Crystal; Symmetry; Case; Functional; Remark; Volume [Å³/atom]; experimental value
tetragonal O₆SnSr₂Ti; P4/mmm, No. 123; pressurized to 16 GPa; DFT (LDA); -; 11.4; -
Nb2AsP; Imm2; +1.5% uniaxial strain along [001]; PET-OMat-S (machine-learned potential); -; 17.1; -
rhombohedral C₈Ta₅W₃; R3̄m, No. 166; -; DFT-PBEsol; -; 10.7; -
C15 HfZn2; Fd-3m; -; DFT (LDA); -; 14.9; volume 16.34 Å³/atom (diffraction)
rhombohedral Al₃GaMgO₈Zn; R3m, No. 160; -; DFT-PBEsol; -; 9.7; -
monoclinic CoNi₂PtSi₄; Pm, No. 6; +1% biaxial strain parallel to (010); DFT-PBE; -; 13.0; -
monoclinic BiSSbTe₂; Cm, No. 8; -1.6% biaxial strain parallel to (100); PBE+D3(BJ); -; 29.2; -
orthorhombic CdF₃H₃Ti; Pmmm, No. 47; -; SevenNet-l3i5 (machine-learned potential); doubtful: it relaxed to a cell whose proportions differ from the given one's by over 8%; 18.4; -